compound, space group, system, method, result, measured
FePb2TaO6, Fm-3m, -, DFT (PBEsol), lattice parameter along the a axis 7.977 angstrom; crystallographic density Dx 9.776 g/cm^3; nearest-neighbor distance averaged over all atoms 2.153 angstrom; shortest Pb–X distance (X in the first shell) 2.820 angstrom; longest Pb–neighbour distance in the first coordination sphere 2.820 angstrom, -
TaVN2, Pmm2, -3% uniaxial strain along [100], DFT (PBE), lattice parameter along the a axis 2.705 angstrom; b 2.883 angstrom; unit-cell parameter c 4.950 angstrom; crystallographic density Dx 11.18 g/cm^3; nearest-neighbor distance averaged over all atoms 2.123 angstrom; shortest N–X distance (X in the first shell) 2.104 angstrom, -
InB₃N₄, "C2/m, no. 12", -, rev-vdW-DF2, lattice parameter along the a axis 13.41 angstrom; b 2.629 angstrom; unit-cell parameter c 9.940 angstrom; crystallographic density Dx 3.976 g/cm^3; nearest-neighbor distance averaged over all atoms 1.531 angstrom; angle between the a and c axes of the conventional cell 104.3 deg, -
Ta₃AlC₂ MAX phase, -, -1% uniaxial strain along [1-100], DFT (PBE), lattice parameter along the a axis 3.079 angstrom; unit-cell parameter c 19.33 angstrom; crystallographic density Dx 12.35 g/cm^3; nearest-neighbor distance averaged over all atoms 2.303 angstrom; shortest C–X distance (X in the first shell) 2.184 angstrom; longest C–neighbour distance in the first coordination sphere 2.222 angstrom, "unstrained Ta3AlC2 (P63/mmc): a = 3.09, c = 19.135 Å (293 K, diffraction), density = 12.2 g/cm³ (theoretical density from lattice parameters)"